With SevenNet-0 (machine-learned potential), we obtain for Ir2Ni8Zn in C2/m a lowest optical phonon at the zone centre (negative if imaginary) of 94.25 cm⁻¹.

With r²SCAN, we obtain for vanadium substituting for Ta in double perovskite Sr2AlTaO6 (1 of 4 replaced) a lattice constant a of 7.749 Å, a mean distance from the doped site to its 6 nearest neighbours of 1.899 Å and a change in volume per atom of -1.724 %.

With HSE06, we obtain for the (010) surface plane of FePdSb4 in No. 14 (12.7 Å thick layer) a theoretical band gap of 0.00 eV.

Calculations on the (001) surface plane of PdHg in No. 198 (13.0 Å thick layer) with PET-MAD-S 1.6 (machine-learned potential) yield a surface energy of 0.65 J/m².

Calculations on the (110) surface plane of Mg2PdBi in No. 123 (4.6 Å thick layer) with r2SCAN+SOC yield a density of states within about 0.2 eV of the Fermi level of 0.265 states/eV per atom.

With r²SCAN, we obtain for a neutral Pd vacancy in La4RhPd in P4/mcc (24-atom cell) a density of states within about 0.4 eV of the Fermi level of 1.175 states/eV per atom.

With HSE06, we obtain for Mg4LaCePtCu in Amm2 a magnetic moment of 0.14 μB per atom.

With PET-OMat-S (machine-learned potential), we obtain for Sr2FeCoN4 in Cmc21 a transverse speed of sound in a polycrystal of 2.513 km/s and an elastic Debye temperature of 347.2 K.

Calculations on CuSO4 in No. 11 with r2SCAN+D3(BJ) (remark: not the ground state) yield a mean spacing of the layers of 4.686 Å.

Calculations on YAgCu in No. 107 with PBEsol yield a formation energy of -0.22 eV per atom.

Calculations on a neutral vacant Zn site (next to 4 Se) in CdZn3Se2Te2 in No. 25 (32 atoms per supercell, pure elements as reference) with PBEsol yield a formation energy of 2.69 eV.

Calculations on Sb substituting for P in Be2GeSiP4 in No. 82 (1 of 16 replaced) with PBEsol yield a theoretical widest gap near the Fermi level of 0.471 eV and a theoretical gap between filled and empty levels of 0.471 eV.

Calculations on Cd substituting for Pd (site 2 of 2) in TiPd3 in No. 139 (1 of 24 replaced) with r²SCAN yield a density of states within about 0.4 eV of the Fermi level of 0.491 states/eV per atom.

With SCAN+rVV10, we obtain for Nb substituting for Cu (site 2 of 2) in Cu2ZnGeTe4 in No. 82 (1 of 8 replaced) (remark: doubtful: the moment doesn't fit the electron count, so bands are partly filled on this k-mesh) a net spin moment of the cell of 0.763 μB and a largest spin moment on one atom of 1.052 μB.

With HSE06+D3, we obtain for WMoS2Te2 in No. 10 a mean spacing of the layers of 6.670 Å.

Calculations on CuAgCd4Ga2Se8 in No. 6 with LDA (remark: doubtful: it includes the strain energy of another functional's geometry) yield a formation energy of -0.42 eV per atom.

Calculations on LiInSe2 in No. 141 with PBEsol yield an elastic constant C44 of 25.41 GPa, a Poisson's ratio (Hill average) of 0.230, a longitudinal speed of sound in a polycrystal of 3.906 km/s, a transverse speed of sound in a polycrystal of 2.314 km/s and an elastic Debye temperature of 274.6 K. When LiInSe2 (Pna21) is measured, the Debye temperature is 265 K (calorimetric, adiabatic microcalorimetry from 2 K).

Calculations on Mg2FeCu7In2 in No. 4 (middle impurity pair) with N12 (remark: doubtful: it includes the strain energy of another functional's geometry) yield an interaction energy of the pair (negative for attraction) of -0.031 eV.

With LAK, we obtain for Hf2W2C3Si in P63/mmc a density of states within about 0.4 eV of the Fermi level of 0.331 states/eV per atom.

Calculations on InGa5P2As4 in No. 6 with r²SCAN yield a bulk modulus of 74 GPa.

Calculations on the (110) surface plane of Ti3Ir in No. 225 (8.8 Å thick layer) with rev-vdW-DF2 (remark: doubtful: it includes the strain energy of another functional's geometry) yield a surface energy of 2.25 J/m².

Calculations on Al substituting for Si in LaCu2GeSi in I4mm (1 in 5) with r²SCAN yield a substitution energy of 0.48 eV.

Calculations on MgCdZn4O6 in No. 12 with r²SCAN yield an electron effective mass of 0.22 electron masses.

Calculations on MgZnHg2SeTe3 in No. 25 with PBEsol+D3(BJ) (remark: doubtful: the gap is so narrow that the bands may be inverted) yield a hole mass (harmonic mean over directions) of 0.070 m_e.

With r2SCAN+rVV10, we obtain for the (10-11) surface plane of V6WO12 in No. 148 (11.2 Å thick layer) (remark: doubtful: it includes the strain energy of another functional's geometry) a surface energy of 1.51 J/m².

With r²SCAN, we obtain for Y5CN4 in No. 166 a lowest optical phonon at the zone centre (negative if imaginary) of 87.56 cm⁻¹.

Calculations on Ga substituting for Al in ScAu2Al in No. 225 (1 of 8 replaced) with r²SCAN yield a lattice constant a of 6.551 Å, a mean distance from the doped site to its 8 nearest neighbours of 2.904 Å and a change in volume per atom of 0.114 %.

Calculations on the (110) surface plane of Mg4In3Ga in No. 123 (4.5 Å thick layer) with HSE06 yield a theoretical band gap of 0.00 eV.

With r2SCAN+rVV10, we obtain for Sn substituting for Al (site 1 of 2) in ScAlN2 in No. 156 (1 of 8 replaced) (remark: doubtful) a net spin moment of the cell of 0.000 μB and a largest spin moment on one atom of 0.000 μB.

Calculations on Hg substituting for Ga in GaAlB2As4 in Amm2 (1 in 4) with HSE06 yield a theoretical widest gap near the Fermi level of 0.594 eV and a theoretical gap between filled and empty levels of 0.000 eV.

With r²SCAN, we obtain for Co2Pt in Pnma a volume of 12.5 Å³ per atom.

With SevenNet-l3i5+D3(BJ) (machine-learned potential), we obtain for Se substituting for O (site 4 of 4) in La2ZnO4 in P-1 (1 in 16) a substitution energy of 2.36 eV.